Calculated properties

formula, symmetry, case, theory, result, experiment
MnB4, "Immm, No. 71", (100) in-plane biaxial strain of -2.4%, r2SCAN, magnetic moment per atom 0.1 μB/atom, -
Ca2Pt2Hg, "Immm, No. 71", -, PBEsol, formation energy per atom -0.8 eV/atom, -
TaMo3, Immm, +1% uniaxial strain along [001], r2SCAN, d_max from Ta to its first coordination shell 2.806 angstrom; ⟨ε_⊥⟩ -0.313 %, -
Ce2Cu2O2TeS, Imma, -, HSE06, magnetic moment per atom 0.2 μB/atom, -
Na2ZnMnCl6, R3, -, PET-OMat-S (machine-learned potential), G_VRH 9.52 GPa; aggregate Young's modulus Y (VRH) 26.02 GPa; elastic stiffness constant C11 49.99 GPa; elastic stiffness constant C12 29.66 GPa; elastic stiffness constant C13 19.88 GPa; elastic stiffness constant C33 55.28 GPa, -
MgHfPtZn, "P4_2/mmc, No. 131", -, PET-OMAD-S (machine-learned potential), formation energy per atom -0.6 eV/atom, -
ScB2, "C2/m, No. 12", with the lattice vectors of ScC2, HSE06, calculated E_g 0.0 eV, "unstrained ScB2 (phase not stated): band gap 0 eV (metallic, no gap)"
Ca3PbH2, "Cmcm, No. 63", -, SevenNet-l3i5 (machine-learned potential), atomic volume 23 Å3/atom, "volume 22.45 Å³/atom (296 K, diffraction)"